Simulation summary

PET-MAD-S 1.6 (machine-learned potential) gives ordered Ga₀.₇₅Al₀.₂₅P in No. 215 a directionally averaged lattice thermal conductivity κL at 300 K of 51.48 W/m-K and an orientation-averaged phonon thermal conductivity at 300 K for isotopically pure material of 53.27 W/m-K.

PET-OMAD-S (machine-learned potential) predicts that Ga₂AlN₃ in No. 156 ((0001) biaxial strain, ε = -1%) has a directionally averaged lattice thermal conductivity κL at 300 K of 131.8 W/m-K, a 300 K lattice thermal conductivity (LTC) transverse to the c axis of 147.6 W/m-K, a c-axis phonon thermal conductivity κph at T = 300 K of 100.1 W/m-K and an orientation-averaged phonon thermal conductivity at 300 K for isotopically pure material of 146.3 W/m-K.

PBEsol predicts that ordered BeSe₀.₁₂₅S₀.₈₇₅ in No. 216 has a directionally averaged lattice thermal conductivity κL at 300 K of 74.16 W/m-K and an orientation-averaged phonon thermal conductivity at 300 K for isotopically pure material of 88.76 W/m-K.

PET-MAD-S 1.6 (machine-learned potential) predicts that KLiSe in No. 129 ((110) biaxial strain, ε = +1.5%) has a directionally averaged lattice thermal conductivity κL at 300 K of 3.225 W/m-K, a 300 K lattice thermal conductivity (LTC) transverse to the c axis of 3.905 W/m-K, a c-axis phonon thermal conductivity κph at T = 300 K of 1.864 W/m-K and an orientation-averaged phonon thermal conductivity at 300 K for isotopically pure material of 3.343 W/m-K.

PET-OMat-S (machine-learned potential) predicts that Al₂BP₃ in No. 119 has a directionally averaged lattice thermal conductivity κL at 300 K of 44.46 W/m-K, a 300 K lattice thermal conductivity (LTC) transverse to the c axis of 48.12 W/m-K, a c-axis phonon thermal conductivity κph at T = 300 K of 37.14 W/m-K and an orientation-averaged phonon thermal conductivity at 300 K for isotopically pure material of 44.81 W/m-K.

PET-OMAD-S (machine-learned potential) gives Rb2PtC2 in P-3m1 a directionally averaged lattice thermal conductivity κL at 300 K of 5.721 W/m-K, a 300 K lattice thermal conductivity (LTC) transverse to the c axis of 1.328 W/m-K, a c-axis phonon thermal conductivity κph at T = 300 K of 14.51 W/m-K and an orientation-averaged phonon thermal conductivity at 300 K for isotopically pure material of 5.777 W/m-K.

PET-MAD-S 1.6 (machine-learned potential) gives ordered Ga₀.₅In₀.₅N in No. 156 a directionally averaged lattice thermal conductivity κL at 300 K of 80.09 W/m-K, a 300 K lattice thermal conductivity (LTC) transverse to the c axis of 84.93 W/m-K, a c-axis phonon thermal conductivity κph at T = 300 K of 70.42 W/m-K and an orientation-averaged phonon thermal conductivity at 300 K for isotopically pure material of 83.43 W/m-K.

PET-OMAD-S (machine-learned potential) gives 3C-SiC (-3% uniaxial deformation along [001]) a directionally averaged lattice thermal conductivity κL at 300 K of 494.8 W/m-K, a 300 K lattice thermal conductivity (LTC) transverse to the c axis of 506.1 W/m-K, a c-axis phonon thermal conductivity κph at T = 300 K of 472.3 W/m-K and an orientation-averaged phonon thermal conductivity at 300 K for isotopically pure material of 581.6 W/m-K. Experiment gives unstrained SiC (β (3C), F-43m) a thermal conductivity of 490 W/(m K) (single crystal, 300 K). Experiment gives unstrained SiC (β (cubic, 3C), F-43m) a thermal conductivity of 5 W/(cm K). Experiment gives unstrained SiC (β, F-43m) a thermal conductivity of 4.9 W/(cm K).

PET-OMat-S+D3(BJ) (machine-learned potential) predicts that Al2PAs in P3m1 has a directionally averaged lattice thermal conductivity κL at 300 K of 47.56 W/m-K, a 300 K lattice thermal conductivity (LTC) transverse to the c axis of 52.66 W/m-K, a c-axis phonon thermal conductivity κph at T = 300 K of 37.38 W/m-K and an orientation-averaged phonon thermal conductivity at 300 K for isotopically pure material of 47.56 W/m-K.

PBEsol predicts that KTaO3 in Pm-3m (remark: doubtful) has a directionally averaged lattice thermal conductivity κL at 300 K of 13.64 W/m-K and an orientation-averaged phonon thermal conductivity at 300 K for isotopically pure material of 13.72 W/m-K. When it is measured, the thermal conductivity is 13.1 W/(m K) (300 K).

PBEsol gives rock-salt CaS in Fm-3m a directionally averaged lattice thermal conductivity κL at 300 K of 27.59 W/m-K and an orientation-averaged phonon thermal conductivity at 300 K for isotopically pure material of 29.63 W/m-K.

PET-MAD-S 1.6+D3(BJ) (machine-learned potential) predicts that Cd₃STe₂ in No. 119 has a directionally averaged lattice thermal conductivity κL at 300 K of 3.123 W/m-K, a 300 K lattice thermal conductivity (LTC) transverse to the c axis of 3.423 W/m-K and an orientation-averaged phonon thermal conductivity at 300 K for isotopically pure material of 3.162 W/m-K.

PET-OMAD-S (machine-learned potential) predicts that ZnO in No. 216 has a directionally averaged lattice thermal conductivity κL at 300 K of 50.82 W/m-K and an orientation-averaged phonon thermal conductivity at 300 K for isotopically pure material of 56.35 W/m-K. In experiments on ZnO (wurtzite, P63mc), the thermal conductivity is 0.54 W/(cm K), or 54 W/(m K) (approximate value).

PET-MAD-S 1.6 (machine-learned potential) gives ordered Mg₀.₅Hg₀.₅Se in No. 115 a directionally averaged lattice thermal conductivity κL at 300 K of 1.553 W/m-K, a 300 K lattice thermal conductivity (LTC) transverse to the c axis of 1.785 W/m-K, a c-axis phonon thermal conductivity κph at T = 300 K of 1.089 W/m-K and an orientation-averaged phonon thermal conductivity at 300 K for isotopically pure material of 1.575 W/m-K.

PET-MAD-S 1.6 (machine-learned potential) predicts that calcite-type AlBO₃ has a directionally averaged lattice thermal conductivity κL at 300 K of 40.73 W/m-K, a 300 K lattice thermal conductivity (LTC) transverse to the c axis of 41.26 W/m-K, a c-axis phonon thermal conductivity κph at T = 300 K of 39.69 W/m-K and an orientation-averaged phonon thermal conductivity at 300 K for isotopically pure material of 41.27 W/m-K.

PET-OMat-S (machine-learned potential) gives wurtzite CdS ((0001) biaxial strain, ε = +0.5%) a directionally averaged lattice thermal conductivity κL at 300 K of 15.09 W/m-K, a 300 K lattice thermal conductivity (LTC) transverse to the c axis of 14.73 W/m-K, a c-axis phonon thermal conductivity κph at T = 300 K of 15.80 W/m-K and an orientation-averaged phonon thermal conductivity at 300 K for isotopically pure material of 15.78 W/m-K. Experimentally, unstrained CdS (P63mc) has a thermal conductivity of 20 W/(m K) (300 K, approximate) and a thermal conductivity of 20 W/(m K) (along c, 300 K). Experimentally, unstrained CdS (greenockite, P63mc) has a thermal conductivity of 14 W/(m K) (in the basal plane).

PET-OMAD-S (machine-learned potential) gives ringwoodite (Mg₂SiO₄) a directionally averaged lattice thermal conductivity κL at 300 K of 30.32 W/m-K and an orientation-averaged phonon thermal conductivity at 300 K for isotopically pure material of 31.15 W/m-K. In the lab, Mg2SiO4 (forsterite, Pnma) shows a thermal conductivity of 5.06 W/(m K) (293 K).

PET-OMAD-S+D3(BJ) (machine-learned potential) gives zinc-blende ZnS a directionally averaged lattice thermal conductivity κL at 300 K of 45.56 W/m-K and an orientation-averaged phonon thermal conductivity at 300 K for isotopically pure material of 54.38 W/m-K. Experimentally, ZnS (F-43m) has a thermal conductivity of 0.27 W/(cm K) (cubic, 300 K).

PET-OMAD-S (machine-learned potential) gives CaMg₂Sb₂ in No. 164 (under 2 GPa) a directionally averaged lattice thermal conductivity κL at 300 K of 6.013 W/m-K, a 300 K lattice thermal conductivity (LTC) transverse to the c axis of 5.876 W/m-K, a c-axis phonon thermal conductivity κph at T = 300 K of 6.285 W/m-K and an orientation-averaged phonon thermal conductivity at 300 K for isotopically pure material of 6.084 W/m-K. When CaMg2Sb2 (P-3m1) at ambient pressure is measured, the thermal conductivity is 4.55 W/(m K) (polycrystal, 295 K, laser flash).

PET-OMAD-S+D3(BJ) (machine-learned potential) gives CdTe ((001) biaxial strain, ε = +1%) a directionally averaged lattice thermal conductivity κL at 300 K of 6.015 W/m-K, a 300 K lattice thermal conductivity (LTC) transverse to the c axis of 6.036 W/m-K, a c-axis phonon thermal conductivity κph at T = 300 K of 5.973 W/m-K and an orientation-averaged phonon thermal conductivity at 300 K for isotopically pure material of 6.173 W/m-K. In the lab, unstrained CdTe (F-43m) shows a thermal conductivity of 7.5 W/(m K) (300 K) and a thermal conductivity of 6 W/(m K) (298 K, approximate value). In the lab, unstrained CdTe (sphalerite, F-43m) shows a thermal conductivity of 5.85 W/(m K) (300 K).

PET-OMat-S (machine-learned potential) predicts that Li₂ZrN₂ in No. 164 (-1% uniaxial deformation along [11-20]) has a directionally averaged lattice thermal conductivity κL at 300 K of 10.89 W/m-K, a 300 K lattice thermal conductivity (LTC) transverse to the c axis of 13.46 W/m-K, a c-axis phonon thermal conductivity κph at T = 300 K of 5.767 W/m-K and an orientation-averaged phonon thermal conductivity at 300 K for isotopically pure material of 11.16 W/m-K.

PET-OMat-S (machine-learned potential) predicts that half-Heusler ScNiSb in F-43m (+0.5% biaxial strain in the (111) plane) has a directionally averaged lattice thermal conductivity κL at 300 K of 11.64 W/m-K, a 300 K lattice thermal conductivity (LTC) transverse to the c axis of 11.49 W/m-K, a c-axis phonon thermal conductivity κph at T = 300 K of 11.94 W/m-K and an orientation-averaged phonon thermal conductivity at 300 K for isotopically pure material of 11.97 W/m-K. In experiments on unstrained ScNiSb (F-43m), the thermal conductivity is 8.1 W/(m K) (295 K, measured total).

PET-MAD-S 1.6 (machine-learned potential) predicts that ScInN2 in R3m (at 5 GPa) has a directionally averaged lattice thermal conductivity κL at 300 K of 64.20 W/m-K, a 300 K lattice thermal conductivity (LTC) transverse to the c axis of 74.41 W/m-K, a c-axis phonon thermal conductivity κph at T = 300 K of 43.78 W/m-K and an orientation-averaged phonon thermal conductivity at 300 K for isotopically pure material of 64.52 W/m-K.

PET-MAD-S 1.6 (machine-learned potential) predicts that Cd2SSe in P-4m2 (-1% uniaxial strain along [001]) has a directionally averaged lattice thermal conductivity κL at 300 K of 9.191 W/m-K, a 300 K lattice thermal conductivity (LTC) transverse to the c axis of 9.190 W/m-K, a c-axis phonon thermal conductivity κph at T = 300 K of 9.192 W/m-K and an orientation-averaged phonon thermal conductivity at 300 K for isotopically pure material of 9.504 W/m-K.

PET-OMat-S (machine-learned potential) predicts that LiBSiO₄ in No. 82 (under 15 GPa) has a directionally averaged lattice thermal conductivity κL at 300 K of 37.85 W/m-K, a 300 K lattice thermal conductivity (LTC) transverse to the c axis of 37.61 W/m-K, a c-axis phonon thermal conductivity κph at T = 300 K of 38.34 W/m-K and an orientation-averaged phonon thermal conductivity at 300 K for isotopically pure material of 38.60 W/m-K.

PBEsol gives zinc-blende AlP in No. 216 a directionally averaged lattice thermal conductivity κL at 300 K of 86.44 W/m-K and an orientation-averaged phonon thermal conductivity at 300 K for isotopically pure material of 86.44 W/m-K. As measured, it has a thermal conductivity of 0.9 W/(cm K) (zincblende).

PET-MAD-S 1.6 (machine-learned potential) gives α-quartz SiO₂ ((0001) biaxial strain, ε = -1.5%) a directionally averaged lattice thermal conductivity κL at 300 K of 7.762 W/m-K, a 300 K lattice thermal conductivity (LTC) transverse to the c axis of 5.599 W/m-K, a c-axis phonon thermal conductivity κph at T = 300 K of 12.09 W/m-K and an orientation-averaged phonon thermal conductivity at 300 K for isotopically pure material of 7.781 W/m-K. In the lab, unstrained SiO2 (quartz, P3121) shows a thermal conductivity of 7.6 W/(m K) (293 K) and a thermal conductivity of 6.19 W/(m K) (in the basal plane, 323 K). In the lab, unstrained SiO2 (α-quartz, P3121) shows a thermal conductivity of 10.4 W/(m K) (single crystal, along c, 300 K).

PET-OMAD-S (machine-learned potential) predicts that InAl2P2As in I-4m2 (-3% biaxial strain in the (001) plane) has a directionally averaged lattice thermal conductivity κL at 300 K of 22.19 W/m-K, a 300 K lattice thermal conductivity (LTC) transverse to the c axis of 24.91 W/m-K and an orientation-averaged phonon thermal conductivity at 300 K for isotopically pure material of 22.23 W/m-K.

PET-MAD-S 1.6 (machine-learned potential) gives hexagonal La₂O₃ (+0.5% uniaxial deformation along [11-20]) a directionally averaged lattice thermal conductivity κL at 300 K of 3.012 W/m-K, a 300 K lattice thermal conductivity (LTC) transverse to the c axis of 3.215 W/m-K, a c-axis phonon thermal conductivity κph at T = 300 K of 2.607 W/m-K and an orientation-averaged phonon thermal conductivity at 300 K for isotopically pure material of 3.013 W/m-K.

PET-OMAD-S (machine-learned potential) predicts that wurtzite AlN in P63mc (+2% uniaxial strain along [11-20]) has a directionally averaged lattice thermal conductivity κL at 300 K of 279.6 W/m-K, a 300 K lattice thermal conductivity (LTC) transverse to the c axis of 287.5 W/m-K, a c-axis phonon thermal conductivity κph at T = 300 K of 263.7 W/m-K and an orientation-averaged phonon thermal conductivity at 300 K for isotopically pure material of 279.9 W/m-K. In the lab, unstrained AlN (P63mc) shows a thermal conductivity of 180 W/(m K) (ceramic, sintered). In the lab, unstrained AlN (wurtzite, P63mc) shows a thermal conductivity of 2.85 W/(cm K) (300 K, highest measured value) and a thermal conductivity of 2.5 W/(cm K) (single crystal, 300 K).

PET-OMat-S (machine-learned potential) predicts that sphalerite-type CdSe has a directionally averaged lattice thermal conductivity κL at 300 K of 10.37 W/m-K and an orientation-averaged phonon thermal conductivity at 300 K for isotopically pure material of 10.68 W/m-K. Experiment gives CdSe (P63mc) a thermal conductivity of 9 W/(m K) (300 K, approximate).

PET-MAD-S 1.6 (machine-learned potential) gives zinc-blende InP in F-43m (at 2 GPa) a directionally averaged lattice thermal conductivity κL at 300 K of 67.78 W/m-K and an orientation-averaged phonon thermal conductivity at 300 K for isotopically pure material of 68.51 W/m-K. In the lab, InP (F-43m) at ambient pressure shows a thermal conductivity of 68 W/(m K) (300 K, handbook value).